First-principles data

NaBiS₂ in R-3m, no. 166 was studied in PBE, where its cell volume per atom equals 24.5 Å^3/atom.

Within PBEsol, the (11-20) surface plane of CdBe₄S₃Se₂ in R3m, no. 160 (3.6 Å slab) is found to have an electron affinity (EA) of 3.23 eV.

Within LDA, LaRhO3 in Pnma is found to have a cell volume per atom of 12.0 Å^3/atom. Measurements on LaRhO3 (Pnma) find a volume of 12.43 Å³/atom (294 K, diffraction).

Within MACE-MPA-0+D3(BJ) (machine-learned potential), W₂MoS₃Se₃ in Cm, no. 8 is found to have an isotropic shear modulus μ (Hill approximation) of 42.15 GPa, a modulus of elasticity (Hill average) of 104.2 GPa and a Poisson's ratio from the Hill-averaged bulk and shear moduli of 0.236.

A (001) thin film of SnSe (approx. thickness 12 Å, Te instead of the outermost Se) was studied in LDA (remark: doubtful), where its WF equals 4.11 eV.

Within PBE, the (111) surface of L12 Ni3Fe in Pm-3m (4.1 Å film) is found to have a magnetization M of 1.17 μB/atom.

The (100) surface plane of NbWO₄ in P-42₁m, no. 113 (7.4 Å slab) was studied in PBE, where its WF equals 4.78 eV.

The (010) surface plane of SiGe₂N₄ in P2₁/m, no. 11 (7.6 Å slab) was studied in BLYP, where its electron affinity (EA) equals 4.66 eV.